First-principles data

## Ti<sub>2</sub>Al<sub>5</sub>Ag (space group Amm2, No. 38)
DFT (r2SCAN) results
average bond length from Al to its 12 closest atoms: 2.817 Å

## Cd3ZnSe3Te (space group Pm)
Stillinger-Weber (force field) results
remark: without LO-TO splitting
maximum zone-center phonon frequency (no LO-TO splitting): 302 cm^-1

## InScAl3N5 (space group R3m), -1.2% uniaxial strain along [0001]
DFT (r2SCAN) results
a: 3.251 Å
c lattice constant: 39.73 Å
mass per unit volume: 4.257 g/cm3
average distance from each atom to its closest neighbor: 1.932 Å
minimum first-shell distance around Sc: 2.026 Å
maximum first-shell Sc–neighbour separation r<sub>max</sub>: 2.117 Å

## PdAg (space group Pmmn, No. 59)
DFT (PBEsol) results
θ<sub>D</sub> from the mean sound velocity: 282.1 K

## Zr<sub>2</sub>TiNbGe<sub>2</sub> (space group P-4m2, No. 115)
PET-OMat-S (machine-learned potential) results
formation energy: -0.73 eV/atom

## NiAuIn (space group Imma, No. 74)
SevenNet-0 (machine-learned potential) results
remark: doubtful: it relaxed to a cell whose proportions differ from the given one's by over 8%
G<sub>H</sub>: 33.38 GPa
Hill Young's modulus E<sub>H</sub>: 90.12 GPa
Poisson's ratio (Voigt–Reuss–Hill average): 0.350
polycrystalline longitudinal elastic wave velocity v<sub>l</sub>: 3.603 km s⁻¹
polycrystalline shear wave velocity: 1.732 km s⁻¹
θ<sub>D</sub> from the mean sound velocity: 219.5 K

## RhSn<sub>2</sub> (space group I4/mcm, No. 140), +3% biaxial strain in the (110) plane
DFT (r2SCAN) results
V/N: 20.4 A^3/atom
experiment: unstrained RhSn2 (I4/mcm): volume 19.37 Å³/atom (diffraction)

## Cu2FeI4 (space group I-42m)
MACE-MPA-0 (machine-learned potential) results
formation energy: -0.26 eV/atom